r2SCAN run on Ti3VAl2C2 (space group No. 156) finished: a = 3.006 Å, lattice parameter c = 13.58 Å, calculated density = 4.258 g/cc, mean nearest-neighbor separation = 2.259 Å
r2SCAN run on SrCaAu2Ga2 (space group P-3m1), +1.5% uniaxial strain along [1-100] finished: a = 4.620 Å, lattice parameter c = 7.636 Å, calculated density = 7.856 g/cc, mean nearest-neighbor separation = 2.849 Å, minimum distance from Au to its nearest neighbors = 2.642 Å, largest Au–ligand distance in the first coordination shell = 2.678 Å
PBEsol run on Ti2Mg (space group No. 12) finished: a = 3.979 Å, b-axis length = 3.989 Å, lattice parameter c = 7.211 Å, calculated density = 3.623 g/cc, mean nearest-neighbor separation = 2.786 Å, average distance between Mg and its 4 nearest neighbours = 2.817 Å
r2SCAN run on In2Ga2PAs3 (space group No. 160) finished: a = 4.123 Å, lattice parameter c = 40.66 Å, calculated density = 5.200 g/cc, mean nearest-neighbor separation = 2.487 Å
r2SCAN run on L12 TiNi3 (space group No. 221) finished: a = 3.572 Å, calculated density = 8.161 g/cc, mean nearest-neighbor separation = 2.526 Å
r2SCAN run on face-centered cubic Au, (111)-plane biaxial strain: +1.5% finished: a = 4.134 Å, calculated density = 18.53 g/cc, mean nearest-neighbor separation = 2.887 Å, minimum distance from Au to its nearest neighbors = 2.887 Å, largest Au–ligand distance in the first coordination shell = 2.959 Å [lab value: unstrained Au (fc cubic, Fm-3m): density 19.3 g/cm³ (293 K); unstrained Au (fcc, Fm-3m): a = 4.08 Å]
r2SCAN run on Sc2SiGeO7 (space group No. 8), (001)-plane biaxial strain: -2.25% finished: a = 6.380 Å, b-axis length = 8.405 Å, lattice parameter c = 4.897 Å, calculated density = 3.906 g/cc, mean nearest-neighbor separation = 1.741 Å, minimum distance from Ge to its nearest neighbors = 1.742 Å
PBEsol run on As2SiO5 (space group Cmc21) (remark: doubtful) finished: a = 17.05 Å
r2SCAN run on ScRhNiIn (space group No. 44) (remark: doubtful: a reported test of magnetic order or of stability may not show what is said of it) finished: a = 4.534 Å, b-axis length = 4.537 Å, lattice parameter c = 6.162 Å
r2SCAN run on AlB2-type ScZn2, (0001)-plane biaxial strain: -1% finished: a = 4.264 Å, lattice parameter c = 3.217 Å, calculated density = 5.759 g/cc, mean nearest-neighbor separation = 2.622 Å, minimum distance from Zn to its nearest neighbors = 2.462 Å, largest Zn–ligand distance in the first coordination shell = 2.462 Å
r2SCAN run on Ti2MoZr6N3 (space group C2/m), -2% uniaxial strain along [010] finished: a = 5.264 Å, b-axis length = 9.877 Å, lattice parameter c = 7.798 Å, calculated density = 6.465 g/cc, mean nearest-neighbor separation = 2.127 Å, minimum distance from Mo to its nearest neighbors = 2.071 Å
r2SCAN run on RuIn3 (space group P42/mnm) finished: a = 7.022 Å, lattice parameter c = 7.298 Å, calculated density = 8.224 g/cc, mean nearest-neighbor separation = 2.669 Å, minimum distance from In to its nearest neighbors = 2.652 Å, largest In–ligand distance in the first coordination shell = 2.784 Å [lab value: a = 6.995, c = 7.236 Å (powder X-ray diffraction)]
r2SCAN run on HfSbBi (space group No. 129) finished: a = 4.226 Å, lattice parameter c = 8.735 Å, calculated density = 10.84 g/cc, mean nearest-neighbor separation = 2.976 Å, average distance between Sb and its 5 nearest neighbours = 3.087 Å
r2SCAN run on L12 TiIr3 finished: a = 3.851 Å, calculated density = 18.16 g/cc, mean nearest-neighbor separation = 2.723 Å, minimum distance from Ti to its nearest neighbors = 2.723 Å, largest Ti–ligand distance in the first coordination shell = 2.723 Å [lab value: a = 3.845 Å (diffraction)]
r²SCAN+D3(BJ) run on F (space group No. 12), under 4.5 GPa (remark: doubtful) finished: a = 4.802 Å, b-axis length = 2.805 Å, lattice parameter c = 3.613 Å, calculated density = 2.850 g/cc, mean nearest-neighbor separation = 1.397 Å, minimum distance from F to its nearest neighbors = 1.397 Å [lab value: F2 (solid) at ambient pressure: density 1.9 g/cm³]
r2SCAN run on CaHfGeO5 (space group C2/c), +2% biaxial strain in the (001) plane finished: a = 6.966 Å, b-axis length = 9.286 Å, lattice parameter c = 7.409 Å, calculated density = 5.665 g/cc, mean nearest-neighbor separation = 1.885 Å, minimum distance from Ca to its nearest neighbors = 2.252 Å
r2SCAN run on NbRu3 (space group No. 194) finished: a = 5.551 Å, lattice parameter c = 4.353 Å, calculated density = 11.32 g/cc, mean nearest-neighbor separation = 2.701 Å, shortest Ru–X distance (X any atom) = 2.699 Å
HSE06 run on HgZnCdSe3 (space group Cc), +2% uniaxial strain along [010] finished: a = 7.274 Å, b-axis length = 13.02 Å, lattice parameter c = 7.265 Å, calculated density = 6.262 g/cc, mean nearest-neighbor separation = 2.541 Å, minimum distance from Zn to its nearest neighbors = 2.475 Å
r²SCAN+D3(BJ) run on As2SSe2 (space group No. 12) finished: a = 13.72 Å, b-axis length = 3.667 Å, lattice parameter c = 9.450 Å, calculated density = 4.774 g/cc, mean nearest-neighbor separation = 2.392 Å, ∠(a, c) of the conventional cell = 95.96 degrees
r2SCAN run on InGeTe2 (space group No. 166) finished: a = 4.308 Å, lattice parameter c = 21.16 Å, calculated density = 6.484 g/cc, mean nearest-neighbor separation = 3.025 Å
r2SCAN run on GaAl2N3 (space group No. 164), under 8 GPa finished: a = 2.871 Å, lattice parameter c = 7.040 Å, calculated density = 5.475 g/cc, mean nearest-neighbor separation = 2.019 Å, minimum distance from N to its nearest neighbors = 2.007 Å, largest N–ligand distance in the first coordination shell = 2.069 Å
r2SCAN run on wurtzite InN (space group No. 186), uniaxial strain ε = -2.4% along [11-20] finished: a = 3.552 Å, lattice parameter c = 5.755 Å, calculated density = 6.924 g/cc, mean nearest-neighbor separation = 2.153 Å, minimum distance from N to its nearest neighbors = 2.153 Å, largest N–ligand distance in the first coordination shell = 2.167 Å [lab value: unstrained InN (P63mc): a = 3.533, c = 5.692 Å, density 6.88 g/cm³]
r2SCAN run on NiCu5 (space group No. 187) finished: a = 2.507 Å, lattice parameter c = 12.39 Å, calculated density = 9.264 g/cc, mean nearest-neighbor separation = 2.502 Å
r2SCAN run on InAlSb2 (space group P-4m2) finished: a = 4.499 Å, lattice parameter c = 6.369 Å, calculated density = 4.964 g/cc, mean nearest-neighbor separation = 2.727 Å, minimum distance from Al to its nearest neighbors = 2.696 Å, largest Al–ligand distance in the first coordination shell = 2.696 Å